DFT results

barium aluminum telluride (BaAl<sub>2</sub>Te<sub>4</sub>) (space group I422, #97) was studied in WC (remark: doubtful: it includes the strain energy of another functional's geometry), where its energy of formation equals -0.85 eV/atom.
the Nb-Cr compound Nb<sub>5</sub>Cr (space group P4/mmm, #123) was studied in r2SCAN, where its lowest optical phonon at the zone centre (negative if imaginary) equals 30.27 cm⁻¹.
Within PBEsol, ScPtSn (space group F-43m) is found to have a volume of 21.2 Å³/atom. In experiments on ScPtSn (P-62c), the volume is 19.13 Å³/atom (diffraction).
cadmium mercury selenide (CdHgSe<sub>2</sub>) (space group P3m1, #156) was studied in Stillinger-Weber (force field) (remark: without LO-TO splitting), where its top optical phonon equals 254 cm-1.
Within PBEsol, aluminum sulfide (AlS) (space group Pnnm, #58) is found to have a static permittivity of 9.0.
ZrHf<sub>2</sub>S<sub>2</sub>Se<sub>4</sub> (space group C2/m, #12) ((001) biaxial strain, ε = -2%) was studied in DD-RSH-CAM, where its computed band gap equals 1.11 eV.
Within PBEsol+D3, AlPS3 (space group C2/m) (remark: doubtful: it includes the strain energy of another functional's geometry) is found to have an energy of formation of -0.66 eV/atom.
copper indium antimonide (Cu<sub>2</sub>In<sub>2</sub>Sb) (space group P-3m1, #164) was studied in HSE06, where its lowest optical phonon at the zone centre (negative if imaginary) equals 71.82 cm⁻¹.